First-principles data

When epsilon-tungsten hemicarbide is calculated with r2SCAN, the shear modulus is 175 GPa and the Young's modulus is 451 GPa. Experimentally, it has a Young's modulus of 444 GPa (polycrystal, extrapolated to zero porosity from the density dependence).
When trigonal Ga2Ti6C in P-3m1, no. 164 is calculated with r2SCAN, the shear modulus is 75 GPa and the Young's modulus is 188 GPa.
When MnSn(PO4)2 in C2/m is calculated with r²SCAN+U, the shear modulus is 55 GPa and the Young's modulus is 134 GPa.
We ran r2SCAN on orthorhombic NiNdC2 in Amm2, no. 38 and found that its shear modulus is 94 GPa and its Young's modulus is 235 GPa.
When SmTiGe in I4/mmm is calculated with r2SCAN, the shear modulus is 55 GPa and the Young's modulus is 136 GPa.
We ran r2SCAN on trigonal VTi4Ge3 in P-31m, no. 162 and found that its shear modulus is 86 GPa and its Young's modulus is 215 GPa.
When hexagonal SnMn4Sb3 in P-6m2, no. 187 is calculated with r2SCAN, the shear modulus is 34 GPa and the Young's modulus is 85 GPa.
When orthorhombic Fe6Dy3Ge5 in Immm, no. 71 is calculated with r2SCAN, the shear modulus is 71 GPa and the Young's modulus is 173 GPa.
We ran r2SCAN on InSiS3 in P-31m and found that its shear modulus is 15 GPa and its Young's modulus is 37 GPa.
We ran r2SCAN on hexagonal Nb3PdS6 in P6322, no. 182 and found that its shear modulus is 30 GPa and its Young's modulus is 81 GPa.
When rhombohedral Fe3Y in R-3m, no. 166 is calculated with r2SCAN, the shear modulus is 55 GPa and the Young's modulus is 142 GPa.
When orthorhombic HfSbTe in Immm, no. 71 is calculated with r2SCAN, the shear modulus is 54 GPa and the Young's modulus is 132 GPa.